1. CrO₄Y [#141]: DFT-PBE net moment 0.2 μB per atom
2. stannite Cu2CdSnS4 [I-42m]: r2SCAN+rVV10 volume 21 Å³ per atom
3. O₂RbSc [#166]: r2SCAN+U density 4.10 g/cm³, energy above competing phases 288 meV/atom
4. Ba₃N₄OOs [#140]: DFT-HSE06 calculated band gap 2.4 eV
5. 2H-BaCoO₃: r2SCAN+U energy to give off O2 2.29 eV per molecule, mass that the first step gives off as O2 1.6 %
6. LaPPt [#194]: DFT-HSE06 density 9.64 g/cm³, energy above competing phases -103 meV/atom
7. BaMnSi [#99]: DFT-r2SCAN density 4.38 g/cm³, energy above competing phases 45 meV/atom, cohesive energy 3.69 eV/atom, states at Fermi level 0.36 per eV per atom
8. Li6AsF3 [P-3]: DFT-r2SCAN volume 12 Å³ per atom
9. La₂LiO₆Ru [#14]: DFT-PBEsol largest atomic moment 1.38 μB, magnetisation 0.00 T, lead of parallel spins over the best other order -41 meV per magnetic atom [expt.: ordered moment = 2.2 μB (powder, for Ru, neutron diffraction)]
10. GaPtZr [#216]: DFT-r2SCAN density 9.88 g/cm³, cohesive energy 5.67 eV/atom, states at Fermi level 1.106 per eV per atom
11. Li2CrHO2 [P-3m1]: DFT-r2SCAN shear modulus 68 GPa, Young's modulus 165 GPa
12. wurtzite CdS [P63mc]: DFT-r2SCAN net moment 0.0 μB per atom
13. As₂CaCd₂ [#164]: r2SCAN+rVV10 energy of formation -0.7 eV per atom
14. BaKNb₂O₆ [#123]: DFT-r2SCAN net moment 0.0 μB per atom
15. MoO₃-II: r2SCAN+rVV10 density 4.84 g/cm³, energy above competing phases 24 meV/atom, cohesive energy 5.71 eV/atom [expt.: MoO3 (orthorhombic, Pnma): cohesive energy = 2136 kJ/mol (atomization energy at 0 K); MoO3 (rhombic, Pnma): density = 4.7 g/cm³]
16. GaSbTeZn [#156], start: r²SCAN: GW (G0W0 from r2SCAN) calculated band gap 0.9 eV